{"compound": "CuO2", "space_group": "No. 63", "system": "at 20 GPa", "method": "rev-vdW-DF2", "volume [Å³ per atom]": 8.3, "measured": "CuO2 (Fmmm) at ambient pressure: volume = 18.93 Å³/atom (diffraction)"}
{"compound": "Ge2Sb2SeTe4", "space_group": "Cm", "system": "+1.6% biaxial strain in the (001) plane", "method": "PBEsol", "volume [Å³ per atom]": 29.6}